DFT results

Ba3Si5 [P-62m, No. 189] | DFT (PBEsol) | electron-phonon resistivity at 300 K: 132 uOhm cm
AuCuGa4 [P4/mmm, No. 123] | DFT (PBEsol) | electron-phonon resistivity at 300 K: 10 uOhm cm
ZrRhAg2 [I4/mmm, No. 139] | DFT (r2SCAN) | electron-phonon resistivity at 300 K: 13 uOhm cm
W2Al [I4/mcm, No. 140] | DFT (r2SCAN) | electron-phonon resistivity at 300 K: 49 uOhm cm
BaLuTe2 [R-3m, No. 166] | DFT (PBEsol) | electron-phonon resistivity at 300 K: 24 uOhm cm
Sr2PtZnN [P4/mmm, No. 123] | DFT (PBEsol) | electron-phonon resistivity at 300 K: 16 uOhm cm
Hf2ZrCN2 [I4/mmm] | DFT (PBEsol) | electron-phonon resistivity at 300 K: 12 uOhm cm
BaAu2Cu3 [P6/mmm, No. 191] | DFT (PBEsol) | electron-phonon resistivity at 300 K: 15 uOhm cm
YPt5Te [P4/mmm, No. 123] | DFT (r2SCAN) | electron-phonon resistivity at 300 K: 35 uOhm cm
RuRhGa2 [P4/mmm, No. 123] | DFT (r2SCAN) | electron-phonon resistivity at 300 K: 6 uOhm cm
AgAl7 [Cmmm, No. 65] | DFT (r2SCAN) | electron-phonon resistivity at 300 K: 6 uOhm cm
strontium digermanide (SrGe2) [R-3m, No. 166] | DFT (r2SCAN) (remark: doubtful) | electron-phonon resistivity at 300 K: 52 uOhm cm
Sc3RuAg2 [P4/mmm, No. 123] | DFT (PBEsol) | electron-phonon resistivity at 300 K: 15 uOhm cm
BePd2 [I4/mmm, No. 139] | DFT (PBEsol) | electron-phonon resistivity at 300 K: 4 uOhm cm
Y2NS [P63/mmc], on the lattice of Sc2NS | DFT (PBEsol) | electron-phonon resistivity at 300 K: 14 uOhm cm
Zr3In [P6_3/mmc, No. 194] | DFT (PBEsol) | electron-phonon resistivity at 300 K: 64 uOhm cm
Pt3Zn [P4/mmm, No. 123] | DFT (PBEsol) | electron-phonon resistivity at 300 K: 11 uOhm cm
BaAl2AgGe [I4mm, No. 107] | DFT (r2SCAN) | electron-phonon resistivity at 300 K: 23 uOhm cm
HfNbInC [P-3m1, No. 164] | DFT (r2SCAN) | electron-phonon resistivity at 300 K: 36 uOhm cm
CaMgAl [Imma, No. 74] | DFT (r2SCAN) | electron-phonon resistivity at 300 K: 15 uOhm cm
YHfP2 [R-3m, No. 166] | DFT (PBEsol) | electron-phonon resistivity at 300 K: 18 uOhm cm
ZrAu3 [P6_3/mmc, No. 194] | DFT (PBEsol) | electron-phonon resistivity at 300 K: 45 uOhm cm
SrCuZn2In [Imm2, No. 44] | DFT (PBEsol) | electron-phonon resistivity at 300 K: 15 uOhm cm
YZrNi4Al2 [P-6m2, No. 187], at the lattice parameters of ScZrNi4Al2 | DFT (r2SCAN) | electron-phonon resistivity at 300 K: 23 uOhm cm
Ti2ZnGa [I4/mmm, No. 139] | DFT (r2SCAN) | electron-phonon resistivity at 300 K: 28 uOhm cm
TiNb4 [R-3m, No. 166] | DFT (r2SCAN) | electron-phonon resistivity at 300 K: 54 uOhm cm
Ta2VGeSi5 [C2, No. 5] | DFT (r2SCAN) | electron-phonon resistivity at 300 K: 39 uOhm cm
AgCu2Ti [I-4m2] | DFT (r2SCAN) | electron-phonon resistivity at 300 K: 34 uOhm cm
ordered Hf1.5Zr0.5MoN3 [P-6m2, No. 187] | DFT (PBEsol) (remark: doubtful) | electron-phonon resistivity at 300 K: 153 uOhm cm
MoNi [P21/m] | DFT (PBEsol) | electron-phonon resistivity at 300 K: 19 uOhm cm
Y3Ir2Pd [P4/mmm] | DFT (PBEsol) | electron-phonon resistivity at 300 K: 11 uOhm cm
B2 RuAl [Pm-3m], -1% biaxial strain in the (110) plane | DFT (PBEsol) | electron-phonon resistivity at 300 K: 6 uOhm cm; vs lab value: unstrained RuAl (Pm-3m): resistivity 14.3 μΩ cm (polycrystal, 300 K, van der Pauw)